DFT results

Th3RuTe2 [Cmcm] / r2SCAN+rVV10 / E$_{form}$ -0.88 eV atom⁻¹
Ti$_3$SbH [#221] / r2SCAN / maximum on-site magnetic moment 0.25 μB / magnetic polarization J 0.00 T / magnitude of the spin polarization at the Fermi level 0.00 % / energy gain of the FM state over the most stable alternative spin configuration -6 meV per magnetic atom
CrSbSe$_4$ [#10] / r2SCAN+rVV10 / E$_{form}$ -0.47 eV atom⁻¹
NiIrGe2 [Pmn21], (011) surface, no spin / r2SCAN / surface formation energy 1.72 J/m²
RbAu$_3$Ga$_2$(101) [#62] / r2SCAN / work function Φ 2.94 eV
CuAg24Sn7 [Imm2] / r2SCAN / net magnetic moment μ 0.00 Bohr magnetons per atom
Ba2Bi2O5 [P21/c], (100) surface / r2SCAN+rVV10 / surface formation energy 0.48 J/m²
Sc2Mg2Ni [I4/mmm] / r2SCAN / compression modulus 60 GPa
BaSi [#63] / r2SCAN / V/N 31.6 A^3/atom [experiment: volume 30.97 Å³/atom (diffraction)]
YMgAl [#189] / r2SCAN / D$_{calc}$ 3.27 g/cm³ / formation energy with respect to competing phases -18 meV per atom / cohesive energy (E$_{coh}$) 3.51 eV atom⁻¹ / DOS at E$_F$ 0.16 per eV per atom
In$_4$Se$_3$S [#186] / r2SCAN+rVV10 / D$_{calc}$ 5.27 g/cm³ / formation energy with respect to competing phases 8 meV per atom / cohesive energy (E$_{coh}$) 3.38 eV atom⁻¹
MgGeP$_2$ [#122], neutral vacancy on the Mg sublattice (V$_{Mg}$), in the magnesium-rich limit / r2SCAN / ΔE$_f$ 4.26 eV
Ti$_4$TaC$_4$(31$\bar{2}$) [#12] / r2SCAN (remark: on (31−2), with the saddle 0.27 eV below the gas) / r2SCAN NH$_3$(g) dissociative chemisorption barrier 0.00 eV
Al$_3$AsTe$_3$(001) [#8] / r2SCAN+rVV10 (remark: from the mean of two faces 0.4 eV apart) / depth of the conduction band minimum below the vacuum level in semilocal DFT 4.19 eV / semilocal IP 5.04 eV
Hf2MnAl3 [R-3m] / r2SCAN / compression modulus 121 GPa
K2PdF5 [Cmcm] / HSE06 / theoretical bandgap 2.96 eV
In2GeTe4 [I-4] / HSEsol / V/N 35.5 A^3/atom
Ba$_3$Ru$_2$IrO$_9$(01$\bar{1}$2) [#166] / r2SCAN / work function Φ 3.48 eV
Cs$_2$SeS [#14] / r2SCAN / theoretical bandgap 2.04 eV
Tl$_3$AsO$_4$ [#173] / r2SCAN / V/N 21.5 A^3/atom
Cd$_2$Ge$_2$As$_3$P(001) [#5] / r2SCAN / surface formation energy 0.68 J/m²
NdTe$_3$ [#63] / r2SCAN / compression modulus 34 GPa
Ba$_{24}$Zr$_5$MoO$_{36}$(210) [#147] / r2SCAN / surface formation energy 0.64 J/m²
Rh$_2$Cd$_2$B [#63] / r2SCAN / D$_{calc}$ 10.15 g/cm³ / formation energy with respect to competing phases -22 meV per atom / cohesive energy (E$_{coh}$) 4.17 eV atom⁻¹ / DOS at E$_F$ 0.32 per eV per atom
Rb$_2$CuTaS$_4$ [#70] / DD-r2SCANH with spin-orbit coupling / theoretical bandgap 4.35 eV
T′-La$_2$PdO$_4$(105) / r2SCAN / surface formation energy 1.06 J/m²
Sr2IrNbO6 [No. 12], point defect v_{O} (q = 0), O-rich / r2SCAN / ΔE$_f$ 4.48 eV
MgB$_7$ [#74], F in an interstitial position (F$_{i}$) / PBEsol / relaxation volume of one F interstitial 9.4 Å³ / Δμ$_{tot}$ of the cell upon incorporation of a single F atom 0.00 μB
Sr$_{15}$CaSn$_{16}$O$_{48}$ [#121] / HSE06 / theoretical bandgap 3.57 eV
RaNbO$_2$N(112) [#123] / r2SCAN+rVV10 (remark: perhaps lowered by a distortion) / surface formation energy 1.06 J/m²
K$_2$(NO$_2$)(NO$_3$) [#1] / r2SCAN / V/N 16.6 A^3/atom
Zr$_3$NiB$_3$ [#63] / r2SCAN / shear modulus 119 GPa / elastic modulus 293 GPa